{"compound": "intermetallic Au3Cu", "space_group": "P63/mmc", "method": "HSE06 hybrid DFT", "electronic density of states near the Fermi level (within about 0.2 eV) [states/eV per atom]": 0.267, "total-energy difference E − E_Pm-3m [meV/atom]": 11.98}
{"compound": "intermetallic LiMgIr4Sn4", "space_group": "Pmm2", "system": "-1.5% equibiaxial strain in (001)", "method": "BLYP", "electronic density of states near the Fermi level (within about 0.2 eV) [states/eV per atom]": 0.394}
{"compound": "intermetallic ZrTiCo2", "space_group": "Fm-3m", "system": "-0.8% equibiaxial strain in (111)", "method": "DFT-LDA", "electronic density of states near the Fermi level (within about 0.2 eV) [states/eV per atom]": 1.327, "Fermi velocity averaged over the Fermi surface [10⁵ m/s]": 3.154, "maximum local spin moment [μ_B]": 0.000}
{"compound": "AlB2Mn2 MAB phase", "space_group": "Cmmm", "system": "-1% strain applied along the [001] axis", "method": "r2SCAN meta-GGA", "electronic density of states near the Fermi level (within about 0.2 eV) [states/eV per atom]": 0.310, "spin polarization P close to the Fermi level [%]": 56.12, "maximum local spin moment [μ_B]": 0.523, "ΔE vs. the undeformed cell [meV/atom]": 1.362, "longitudinal stress in uniaxial tension (+) or compression (−) [GPa]": -5.079, "lab value": "unstrained AlB2Mn2 (Cmmm): ordered moment = 0.71 μB (for Mn, 1.6 K, neutron powder diffraction)"}
{"compound": "intermetallic HfTiRh6", "space_group": "P4/mmm", "system": "-2.4% equibiaxial strain in (001)", "method": "DFT (PBEsol)", "electronic density of states near the Fermi level (within about 0.2 eV) [states/eV per atom]": 0.927, "avg. in-plane stress (+ = tension) [GPa]": -9.506}
{"compound": "intermetallic LaCoAl6", "space_group": "P4/mmm", "method": "r2SCAN meta-GGA", "electronic density of states near the Fermi level (within about 0.2 eV) [states/eV per atom]": 0.395, "G_Hill [GPa]": 56.92, "Young's modulus (Voigt–Reuss–Hill average) [GPa]": 141.4, "elastic tensor component C11 [GPa]": 163.1, "elastic tensor component C12 [GPa]": 50.45, "elastic tensor component C13 [GPa]": 57.18}
{"compound": "zirconium niobium germanide (ZrNbGe)", "space_group": "P4/nmm", "method": "HSE06 hybrid DFT", "electronic density of states near the Fermi level (within about 0.2 eV) [states/eV per atom]": 0.331}
{"compound": "intermetallic MnNi3Co3Pt", "space_group": "P4mm", "method": "optB88-vdW", "electronic density of states near the Fermi level (within about 0.2 eV) [states/eV per atom]": 0.997, "spin polarization P close to the Fermi level [%]": -52.11, "maximum local spin moment [μ_B]": 3.151}
{"compound": "copper telluride (CuTe)", "space_group": "P4/nmm", "method": "rev-vdW-DF2", "electronic density of states near the Fermi level (within about 0.2 eV) [states/eV per atom]": 0.569, "Fermi velocity averaged over the Fermi surface [10⁵ m/s]": 5.438}
{"compound": "CGa2NY6", "space_group": "P4/mmm", "method": "WC+SOC", "electronic density of states near the Fermi level (within about 0.2 eV) [states/eV per atom]": 0.318}
{"compound": "ReFeGe", "space_group": "P63/mmc", "method": "MGGAC", "electronic density of states near the Fermi level (within about 0.2 eV) [states/eV per atom]": 0.832, "spin polarization P close to the Fermi level [%]": -52.66, "maximum local spin moment [μ_B]": 2.535}
{"compound": "intermetallic AuAg6", "space_group": "R-3m", "system": "pressure: 7.5 GPa", "method": "DFT (PBEsol)", "electronic density of states near the Fermi level (within about 0.2 eV) [states/eV per atom]": 0.265}